Ba2BiTaO6 [R-3] | MACE-MPA-0 (machine-learned potential) | volume per atom 16.3 Å3/atom
tetragonal Sc2Hf5ZrN8 [#139], (110) in-plane biaxial strain of -2% | PBEsol | volume per atom 11.0 Å3/atom
Hf4N3 [C2/m] | PBEsol | volume per atom 13.0 Å3/atom
tetragonal Cs2HfClBr5 [#107] | vdW-DF-cx | volume per atom 33.6 Å3/atom
tetragonal Cr5AlSi4 [#123] | PBEsol | volume per atom 11.9 Å3/atom
Na5CuAs2 [R-3m] | GAM | volume per atom 24.7 Å3/atom
monoclinic C4H2N4S4 [#15] | r2SCAN+D3(BJ) | volume per atom 14.3 Å3/atom; vs experiment: volume 15.05 Å³/atom (291 K, diffraction)
tetragonal Hf2Sn [#139], (001) in-plane biaxial strain of +1.5% | MACE-MPA-0 (machine-learned potential) | volume per atom 22.0 Å3/atom
cubic TiRh7 [#225], (110) in-plane biaxial strain of -1% | PBEsol | volume per atom 13.4 Å3/atom
tetragonal CuAuAl2S4 [#82], under 2 GPa pressure | r2SCAN | volume per atom 19.1 Å3/atom
2H-SiC [P63mc], started as wurtzite | r2SCAN-L | volume per atom 10.3 Å3/atom; vs experiment: volume 10.34 Å³/atom (diffraction)
hexagonal FeIn [#191], spin-parallel state | TM | volume per atom 17.7 Å3/atom